| Formula | Symmetry | Method | Result | expt. |
|---|---|---|---|---|
| IrTeCl | P3m1, No. 156 | HSE06 | calculated min. direct gap 2.51 eV | - |
| half-Heusler LiMgSb | F-43m | PBE | calculated min. direct gap 1.40 eV | - |
| SrSnN2 (strontium tin nitride) | Pbca, No. 61 | HSE06 | calculated min. direct gap 2.28 eV | - |
| NaSrAs (sodium strontium arsenide) | P63/mmc, No. 194 | r²SCAN | calculated min. direct gap 1.32 eV | - |
| LiAlS2 (lithium aluminum sulfide) | Pmc21, No. 26 | HSEsol | calculated min. direct gap 4.39 eV; mass density 2.11 g cm⁻³; formation energy with respect to competing phases 10 meV atom⁻¹ | - |
| AgAlS2 (silver aluminum sulfide) | P3m1, No. 156 | HSE06 | calculated min. direct gap 2.98 eV | AgAlS2 (chalcopyrite, I-42d): band gap = 3.13 eV |
| triclinic Ag2Mo2O7 | - | r²SCANh | calculated min. direct gap 2.97 eV; mass density 5.89 g cm⁻³; formation energy with respect to competing phases 0 meV atom⁻¹ | smallest direct gap = 2.71 eV (diffuse reflectance) |
| Cs2HgGeF6 | Fm-3m | HSE06 | calculated min. direct gap 5.22 eV | - |
| Rb3PO4 | I-42m, No. 121 | HSE06 | calculated min. direct gap 5.05 eV | - |
| TlPaSe3 (thallium protactinium selenide) | Pm-3m, No. 221 | HSE06 | calculated min. direct gap 1.65 eV | - |
| Tl3VO4 | P41 | HSE06 | calculated min. direct gap 3.68 eV | - |
| ZnVSiO4 | Imma, No. 74 | r²SCAN | calculated min. direct gap 1.47 eV | - |
| half-Heusler LiCdAs | F-43m, No. 216 | HSE06 | calculated min. direct gap 0.69 eV | - |
| KLaHf2O6 (potassium lanthanum hafnium oxide) | I-42m, No. 121 | HSE06 | calculated min. direct gap 5.64 eV | - |
| Sr3LaP3 (strontium lanthanum phosphide) | C2, No. 5 | HSE06 | calculated min. direct gap 1.65 eV | - |
| YBiSe3 (yttrium bismuth selenide) | Pna21, No. 33 | r²SCAN+rVV10 | calculated min. direct gap 1.94 eV | - |